- RbK5Br6 (C2/m): DFT-PBEsol (remark: without LO-TO splitting) top zone-centre optical mode 138 cm-1
- Zn₃P₂ (Pn3̄m): DFT-r2SCAN calculated bandgap energy 0.00 eV [observed: Zn3P2 (P42/nmc): band gap 1.5 eV (300 K, direct)]
- wurtzite MgO (P63mc): DFT (LDA) hole effective mass (harmonic mean over directions) 0.970 m₀
- BaCd₂P₂ (P3̄m1), -0.8% (0001) biaxial strain: HSE06@PBE calculated bandgap energy 1.39 eV [observed: unstrained BaCd2P2 (P-3m1): band gap 1.46 eV (powder, photoluminescence)]
- CaZnFe₄O₈ (R3m), -3% axial strain in the [11̄00] direction: DFT-PBE mean atomic volume 11.2 Å³/atom
- CrFeP2 (P-3m1): MACE-MPA-0 (machine-learned potential) elastic stiffness c44 192.4 GPa, Hill-averaged Poisson ratio 0.319
- Sb2Se3 (Pnma): HSE06@PBE calculated bandgap energy 1.19 eV [observed: band gap 1.2 eV (orthorhombic, 0 K, approximate)]
- NaO₄I (I4₁/a), +2.4% axial strain in the [110] direction: PW91 wavenumber of the lowest-lying optical phonon at the Brillouin zone centre (negative if imaginary) 24.63 cm-1
- ordered Mg₀.₂₅Zn₀.₇₅O (P3m1), +0.5% (0001) biaxial strain: DFT-PBE lattice constant a 3.309 Å, length of lattice vector c 10.47 Å, calculated density 4.758 g/cc, ⟨dNN⟩ 2.003 Å, smallest first-neighbour distance of magnesium 1.990 Å, distance from Mg to its farthest first-shell neighbor 2.002 Å
- Pd (Im-3m): revPBE mean density of states in a window of roughly ±0.2 eV centred on EF 1.400 states/eV per atom, mean carrier speed at the Fermi energy 4.302 10⁵ m/s
- SrLa₂MnO₅ (I4/mcm): DFT-r2SCAN net magnetization 0.00 Bohr magnetons per atom
- SiC (Cc): DFT-PBEsol calculated bandgap energy 0.00 eV [observed: SiC (hexagonal, P63mc): band gap 3.26 eV]
- TmLa (P6̄m2): DFT-PBE lattice constant a 3.731 Å, length of lattice vector c 5.975 Å, calculated density 7.095 g/cc, ⟨dNN⟩ 3.683 Å
- Ti₂Te₃ (P3̄1c), -1.6% axial strain in the [0001] direction: DFT (LDA) calculated bandgap energy 0.00 eV
- ordered AlP₀.₅As₀.₅ (R3m), +1% biaxial (0001) strain at constant perpendicular cell length: DFT (LDA) calculated min. direct gap 2.095 eV
- VSe (Cmcm): DFT-PBEsol mean atomic volume 16.7 Å³/atom [observed: VSe (P63/mmc): volume 16.59 Å³/atom (diffraction)]
- NbW₄MoC₆ (P6̄m2): PET-OMat-S (machine-learned potential) formation energy per atom -0.19 eV per atom
- Ca₂FeTaO₆ (P4/mmm), constrained to the Pb₂FeTaO₆ lattice: DFT-PBE mean density of states in a window of roughly ±0.2 eV centred on EF 0.293 states/eV per atom, spin polarization near EF -45.67 %, largest on-site spin moment 3.272 μB
- Cs2TiBrI5 (I4mm): HSEsol calculated bandgap energy 1.56 eV
- Ti₃Ta₃Ru₄Cu₂ (P3̄m1), -1.2% (0001) biaxial strain: PET-OMAD-S (machine-learned potential) ΔE vs. the undeformed cell 4.165 meV atom⁻¹, average in-plane stress (tensile positive) -3.812 GPa
- IrCo₂Ni (Pmmm): DFT-PBE (remark: not the ground state) mean density of states in a window of roughly ±0.2 eV centred on EF 1.560 states/eV per atom, mean carrier speed at the Fermi energy 2.365 10⁵ m/s, spin polarization near EF -27.11 %, largest on-site spin moment 1.550 μB
- CaPbSn₂O₆ (Amm2): vdW-DF formation energy per atom -1.79 eV per atom
- WMoO4 (Cm), at 2 GPa: PBE+D3(BJ) mean atomic volume 11.1 Å³/atom
- Mg₂SnSe₂Te (P3m1), at a pressure of 1.5 GPa: HSE06@PBE calculated bandgap energy 0.65 eV